Simulation summary

Formula	Symmetry	Case	Method	Computed band gap [eV]	measured
CsMgAs	P4/nmm, tetragonal	-	DFT-HSE06	1.83	-
olivine-type Mg2SiS4	Pnma	start: r²SCAN	GW (G₀W₀@r2SCAN)	4.93	-
LaLuO3	R-3	-	DFT-HSE06	4.41	LaLuO3 (Pnma): optical gap 5.6 eV (at an unstated temperature, on a single crystal)
NaCuS	P6_3/mmc, hexagonal	-	DD-r2SCANH with spin-orbit coupling	1.80	-
monoclinic GaAlO3	C2/m, monoclinic	-	DFT-r2SCAN	4.22	GaAlO3 (alloy, R-3c): band gap 6.45 eV (film, XPS energy-loss onset)
CaBi2O5	Pbca, orthorhombic	-	DFT-HSE06	1.68	-
Ag2W5S12	P2	-	r2SCAN+rVV10	1.32	-
AgAlS2	P-4m2	-	DFT-HSE06	2.73	AgAlS2 (I-42d): band gap 3.13 eV (single crystal, room-temperature gap)
Cs3In(O2)3	R32	-	DFT-HSE06	4.44	-
VBO4	I-4, tetragonal	-	GW (G₀W₀@r2SCAN)	5.30	-
GeSeS	C2/c, monoclinic	-	DD-r2SCANH with spin-orbit coupling	3.18	-
Ca4Ni3O10	Pbca	-	DFT-r2SCAN	0.07	-
Ga23SbB8N32	P1	-	DFT-HSE06	3.00	-
Tl2BaTe2	R-3m, rhombohedral	-	optB86b-vdW	1.32	-
β-silver gallium oxide	-	-	DD-r2SCANH with spin-orbit coupling	2.44	band gap 2.19 eV (powder)
GdGaAl22Ge6O48	P1, triclinic	-	DFT-HSE06	5.28	-